DFT results

* 2H-MoSe2, on the r2SCAN+rVV10 structure: evGW0 theoretical E_g (direct) 1.81 eV [observed: smallest direct gap = 1.55 eV (single crystal, 300 K, A exciton transition energy, exciton binding not added, piezoreflectance)]
* M'-YTaO4, on the r2SCAN structure: G₀W₀@PBE theoretical VBM–CBM gap 6.08 eV [observed: optical gap = 5.1 eV (at an unstated temperature, from absorption and luminescence, on a powder)]
* Cs2In2(Te4O10)(TeO3)2 [P-1], on the r2SCAN structure: PBE0 theoretical E_g (direct) 5.16 eV
* Tl2CeP2S7 [P2_1/c]: vdW-DF2 site-resolved spin magnetic moment of Ce 0.99 μ_B
* rhombohedral BiI3 [R-3]: optB86b-vdW average volume per atom 42.7 A^3/atom [observed: volume = 42.23 Å³/atom (diffraction)]
* MgO: revPBE frequency of the q = 0 transverse optical mode 350 cm^-1 [observed: zone-centre TO phonon = 398 cm⁻¹ (table mostly at 300 K)]
* hcp Re [P63/mmc]: r²SCANh T_Debye 411 K [observed: Debye temperature = 430 K (calorimetric, low-temperature limit)]
* body-centered orthorhombic BeH2: revPBE+D3 aggregate shear modulus 31.3 GPa, isotropic Young's modulus 70.3 GPa, Poisson's ratio (polycrystalline average) 0.122, elastic stiffness constant C11 68.0 GPa, elastic stiffness constant C12 2.5 GPa, elastic stiffness constant C13 2.4 GPa
* BaMnF4 [Cmc2_1]: r²SCAN+D4 average volume per atom 16.0 A^3/atom [observed: volume = 15.93 Å³/atom (245 K, diffraction)]
* cubic GeTe [Fm-3m]: B3LYP formation energy per atom 0.03 eV atom⁻¹ [observed: GeTe (R3m): formation enthalpy = -7.8 kcal/mol (298 K)]
* LuNi2B2C [I4/mmm]: BEEF-vdW length of lattice vector a 3.485 Å, c-axis lattice parameter 10.584 Å [observed: a = 3.472 Å (298 K)]
* SmBiW2O9 [Pnma]: r2SCAN average volume per atom 14.2 A^3/atom [observed: volume = 14.09 Å³/atom (293 K, diffraction)]
* B35 FeGe: LAK length of lattice vector a 5.089 Å, c-axis lattice parameter 4.258 Å [observed: a = 4.997 Å (hexagonal)]
* HoFeO3 perovskite: HSEsol (remark: 4f levels left out) theoretical VBM–CBM gap 3.53 eV [observed: band gap = 2.07 eV (orthorhombic GdFeO3-type perovskite, powder, 300 K, UV-Vis-NIR absorption)]
* ZnAl2O4 spinel [Fd-3m], on the r2SCAN structure: G₀W₀@r²SCAN theoretical VBM–CBM gap 7.21 eV
* Ba2B10O17 [P-1], on the r2SCAN structure: G₀W₀@r²SCAN theoretical VBM–CBM gap 9.02 eV